First-principles data

| Formula | Space group | Case | Method | Remark | Result | lab value |
|---|---|---|---|---|---|---|
| (110) InAl4 surface | I4/mmm, #139 | 8.5 Å slab | DFT (PBEsol) | doubtful | density of states within about 0.2 eV of the Fermi level 0.476 states/eV per atom | - |
| InGa2Se2S | Cm, #8 | freestanding sheet, 2 monolayers | PET-OMAD-S+D3(BJ) (machine-learned potential) | - | cleavage energy 0.47 J/m² | - |
| diamond cubic Si | Fd-3m | (111) surface, 18.8 Å film, hydrogen-capped | HSEsol | - | computed band gap 1.37 eV | bulk Si (crystalline, Fd-3m): band gap 1.1 eV |
| (010) InSn surface | C2/m, #12 | 11.3 Å slab | DFT (PBE) | doubtful: the average over energy may be far from the value at the Fermi level itself, and can even change the other way | density of states within about 0.2 eV of the Fermi level 0.537 states/eV per atom | - |
| Sn2S3Se | Cm, #8 | freestanding sheet, 1L | DFT-LDA | doubtful | ionization potential 6.39 eV | - |
| thortveitite (scandium disilicate) | C2/m, #12 | (110)-oriented surface, 5.1 Å slab | rigid-ion Morse (force field) | - | surface energy 1.20 J/m² | - |
| FeCoNi | I4mm, #107 | - | PET-OMat-S (machine-learned potential) | - | bulk modulus 171 GPa | FeCoNi (alloy, Fm-3m): bulk modulus 177 GPa (from single-crystal sound velocities) |
| TiSTe | P3m1 | sheet, 1 layer | rVV10 | - | mean distance to the nearest neighbour 2.557 Å; height between the outermost atoms 3.123 Å; lattice constant a 3.626 Å | - |
| Zn3Cd5S4Se2Te2 | Cm | - | r2SCAN meta-GGA | - | hole mass (harmonic mean over directions) 0.319 m_e; energy of mixing from Cd4S2SeTe and Zn4S2SeTe in the Pm structure 9.176 meV/atom | - |
| Cd2ZnSeTe2 | P3m1, #156 | neutral V_Te (next to 1 Cd and 3 Zn), relative to the pure elements, supercell of 24 atoms | PET-OMAD-S (machine-learned potential) | - | formation energy 2.81 eV | - |
| CdZnSe2 | P3m1 | (11-20) surface, 4.1 Å film | DFT (PBEsol) | - | surface energy 0.27 J/m² | - |
| LiAg2Zn | Fm-3m, #225 | - | DFT (PBEsol) | doubtful: the k-mesh, or the interpolation on it, may be too coarse | density of states within about 0.4 eV of the Fermi level 0.318 states/eV per atom | - |
| Si3CGe2 | P3m1 | - | SevenNet-0 (machine-learned potential) | - | volume 17.2 Å³ per atom | - |
| (110) zincblende niobium nitride surface | - | 13.5 Å slab | r2SCAN meta-GGA | - | surface energy 0.29 J/m² | - |
| (11-20) ZrMoN2 surface | P-6m2, #187 | 4.4 Å slab | DFT (PBEsol) | - | surface energy 2.48 J/m² | - |
| Al2SeS | R3m | sheet, 2 layers | DFT-LDA | - | cleavage energy 0.13 J/m² | - |
| (110) half-Heusler MgCuSn surface | - | 8.7 Å slab | PET-MAD-S 1.6 (machine-learned potential) | - | surface energy 1.06 J/m² | - |
| Zr2TiN3 | P2/m, #10 | Nb_Zr (site 2 of 3), doped with 12.5% niobium | r2SCAN meta-GGA | - | lattice constant a 5.472 Å; lattice constant b 3.164 Å; lattice constant c 7.756 Å; mean distance from the doped site to its 6 nearest neighbours 2.238 Å; change in volume per atom -1.094 % | - |
| HfO2 | Pbca | (001) surface, 15.1 Å film | HSE06@PBE | - | computed smallest direct gap 5.117 eV | bulk HfO2 (monoclinic, P21/c): smallest direct gap 5.61 eV (powder, 300 K, diffuse reflectance) |
| (11-20) GaAlNAs surface | P3m1, #156 | 8.8 Å slab | DFT-LDA | - | ionization potential 4.71 eV | - |
| WMoSe4 | P-6m2, #187 | Bi_Mo, 1 out of 4 | PBE+D3(BJ) | - | substitution energy 5.16 eV | - |
| (010) Cd4SeTe3 surface | Cm, #8 | 9.2 Å slab | DFT (PBE) | - | mean distance to the nearest neighbour 2.738 Å; distance between the film's outermost nuclei 7.551 Å; shortest distance between two atoms 2.615 Å | - |
| SrSnS3 | Pnma, #62 | In_Sn, doped with 12.5% indium | DFT (PBEsol) | - | lattice constant a 8.074 Å; lattice constant b 3.880 Å; lattice constant c 14.16 Å; mean distance from the doped site to its 6 nearest neighbours 2.631 Å; change in volume per atom -0.052 % | - |
| Ta3NbP4 | C2, #5 | - | DFT (PBEsol) | - | mean distance from Nb to its 6 nearest neighbours 2.518 Å; mean distance from Ta to its 6 nearest neighbours 2.518 Å | - |
| CoPd2Ni3 | Amm2, #38 | - | WC | - | density of states within about 0.2 eV of the Fermi level 1.380 states/eV per atom; spin polarisation near the Fermi level -76.45 %; largest spin moment on one atom 1.950 μB | - |
| TiWAl6 | P4/mmm, #123 | neutral Ti_W, relative to the pure elements, supercell of 32 atoms | DFT (PBE) | - | formation energy -1.22 eV | - |
| InAlO3 | R3c | - | DFT (PBEsol) | - | elastic constant C33 251.0 GPa; elastic constant C44 93.66 GPa; Poisson's ratio (Hill average) 0.263; longitudinal speed of sound in a polycrystal 7.165 km/s; transverse speed of sound in a polycrystal 4.061 km/s; elastic Debye temperature 619.7 K | - |
| (110) NiFe surface | P4/mmm, #123 | 6.9 Å slab | DFT (PBE) | - | net magnetic moment 1.68 μB per atom | - |
| KNa2AsO4 | I-42m, #121 | Si_As, 1 out of 4 | DFT (PBEsol) | - | computed widest gap near the Fermi level 3.445 eV; computed gap between filled and empty levels 0.000 eV | - |
| SnSi3S8 | C2, #5 | - | PET-OMAD-S (machine-learned potential) | - | formation energy -0.58 eV per atom | - |
| MgW | - | (100) thin film, approximately 12 Å thick, with In on the outermost Mg sites | DFT (PBE) | - | mean distance to the nearest neighbour 2.710 Å; height between the outermost atoms 10.57 Å; distance from a replaced site to the nearest atom of the rest of the film 2.893 Å | - |
| SnBiSbTe4 | R-3m | - | DFT-LDA | - | hole mass (harmonic mean over directions) 0.144 m_e | - |